| Compound | Space group | System | measured | Functional | Remark | Result |
|---|---|---|---|---|---|---|
| Cd5STe4 | Cm | - | - | r2SCAN meta-GGA | - | cell parameter a 7.870 Å; b-axis lattice constant 4.543 Å; c-axis lattice parameter 18.74 Å |
| ordered Ga0.5Al0.5N | P3m1 | - | - | DFT-LDA | - | theoretical direct band gap 2.897 eV |
| cubic BaZrO3 | Pm-3m | substitutional N on the O site (N(O)), x_N = 8.33% | - | DFT (PBEsol) | - | cell parameter a 4.197 Å; ⟨dNN⟩ (dopant site, 2-fold coordination) 2.124 Å; atomic volume change ΔΩ/Ω0 0.835 % |
| WSiC2 | P63mc | substitutional Bi on the Si site (Bi(Si)), sublattice concentration 1/8 | - | DFT (PBEsol) | - | DOS near EF (about ±0.4 eV) 0.384 states/eV per atom |
| ordered ZnS0.5Se0.5 (11-20) surface | R3m | 7.8 Å thick film | - | HSE06@PBE | - | CBM depth below vacuum 3.34 eV |
| LiCrSSe | R3m | neutral antisite S on the Se sublattice (S(Se)), simulation box of 28 atoms | - | DFT (PBE) | - | total magnetic moment per cell 21 μ_B; largest local magnetic moment (spin contribution) 2.778 μ_B |
| Sc5AlN6 | C2/m | - | - | DFT (PBE) | - | volume 11.1 A^3/atom |
| B2NP (11-20) surface | R3m | 7.3 Å thick film | - | DFT (PBE) | - | theoretical direct band gap 0.847 eV |
| 2H epsilon-GaSe | - | - | smallest direct gap = 2.13 eV (ε, single crystal, 4.2 K, magneto-optical absorption) | PBE+D3(BJ) | - | theoretical direct band gap 0.780 eV |
| PtCuAl2 | P21 | - | - | DFT (PBEsol) | - | cell parameter a 4.729 Å; b-axis lattice constant 4.872 Å; c-axis lattice parameter 4.823 Å; density 9.344 g/cm^3; average nearest-neighbor distance 2.527 Å; conventional unit-cell parameter β 91.12 ° |
| BiSbSeTe2 | R3m | nanosheet, 3 layers thick | - | HSE06 hybrid DFT | - | theoretical energy gap 0.51 eV |
| L12 Cu3Ag | Pm-3m | neutral Ag vacancy, 32-atom cell, Ag-rich | - | r2SCAN meta-GGA | - | energy of formation 1.12 eV |
| ilmenite LiNbO3 | - | - | a = 5.212, c = 14.356 Å (diffraction); LiNbO3 (R3c): density = 4700 kg/m³ (single crystal, trigonal 3m) | DFT (PBEsol) | - | cell parameter a 5.195 Å; c-axis lattice parameter 14.17 Å; density 4.447 g/cm^3; average nearest-neighbor distance 1.937 Å; minimum atomic pair distance r_min 1.887 Å |
| Zr2Ga (101) surface | I4/mcm | 8.4 Å thick film | - | DFT (PBEsol) | - | DOS near EF (about ±0.2 eV) 1.045 states/eV per atom |
| InAlN2 | P3m1 | neutral Al vacancy (site 1 of 2), 32-atom cell | Al0.5In0.5N (alloy, wurtzite, P63mc): optical gap = 2.56 eV (film, sputtered on sapphire, degenerate n-type 10^20-10^21 cm-3, Burstein-Moss shifted) | r2SCAN0 | doubtful | theoretical width of the largest electronic gap close to EF 1.494 eV |
| MgCd3S2Se2 (010) surface | Cm | 4.2 Å thick film | - | HSE06@PBE | - | IP 6.64 eV |
| L10 NiPt | P4/mmm | (110) surface, 15.4 Å film | - | DFT (PBE) | - | γ_surf 2.02 J/m2 |
| ScAl2InN4 | R-3m | - | - | MACE-MPA-0 (machine-learned potential) | - | volume 10.4 A^3/atom |
| SiSSe | P3m1 | nanosheet, 2 layers thick | - | PBE+D3(BJ) | doubtful | IP 5.33 eV |
| delafossite CuRhO2 | R-3m | (10-10) surface, 5.4 Å film | - | PW91 | - | γ_surf 1.58 J/m2 |
| SnHf2SiO8 | P-1 | - | - | HSE06 hybrid DFT | doubtful: it includes the strain energy of another functional's geometry | mixing enthalpy with respect to C2/m SnSi3O8 and C2/m SnHf3O8 69.48 meV atom⁻¹ |
| SrMn2O4 | C2/c | Zn substituting for Mn (site 1 of 2), 1 in 8 | - | r2SCAN meta-GGA | doubtful: it includes the strain energy of another functional's geometry | ΔE_sub 3.10 eV |
| ScCl3 | R-3 | neutral Sc vacancy, under +1.5% of biaxial strain in the (0001) plane, 32-atom cell | - | PBE+D3(BJ) | - | average outward relaxation of the first-neighbor shell around the defect -0.183 Å; greatest distance moved by any host atom 0.305 Å |
| ordered Mg0.375Zn0.625O | P3m1 | substitutional Al on the Mg site (Al(Mg)) (site 1 of 3), sublattice concentration 1/9 | - | DFT (PBEsol) | - | cell parameter a 3.261 Å; c-axis lattice parameter 20.60 Å; ⟨dNN⟩ (dopant site, 4-fold coordination) 1.803 Å; atomic volume change ΔΩ/Ω0 0.035 % |
| orthorhombic InS | Pnnm | - | volume = 23.29 Å³/atom (diffraction) | DFT (PBEsol) | - | volume 22.9 A^3/atom |
| arsenopyrite-type RuSbTe (001) surface | - | 6.1 Å thick film | - | r2SCAN meta-GGA | - | workfunction 4.73 eV |
| HfZr2N3 (10-10) surface | P-3m1 | 5.5 Å thick film | - | vdW-DF-cx | - | workfunction 3.39 eV |
| SnGe | Pmma | (001) surface, 12.3 Å film, hydrogen-capped | - | DFT (PBEsol) | - | centre-to-centre vertical distance between the film's highest and lowest atoms other than hydrogen 10.48 Å; d_min (non-H atoms only) 2.537 Å |
| InBAlAs3 | Imm2 | neutral antisite Al on the In sublattice (Al(In)), pure-element reservoirs, 30-atom supercell | - | DFT (PBEsol) | - | energy of formation -0.74 eV |
| VB (110) surface | Fm-3m | 9.1 Å thick film | - | PET-MAD-S 1.6 (machine-learned potential) | - | γ_surf 3.98 J/m2 |
| InGaAl2O6 | R3 | substitutional Zn on the In site (Zn(In)), sublattice concentration 1/4 | - | DFT (PBEsol) | - | total magnetic moment per cell 0.997 μ_B; largest local magnetic moment (spin contribution) 0.080 μ_B |
| Hf2TaC3 (100) surface | C2/m | 20.4 Å thick film | - | DFT (PBEsol) | doubtful: the k-mesh, or the interpolation on it, may be too coarse | DOS near EF (about ±0.2 eV) 0.218 states/eV per atom |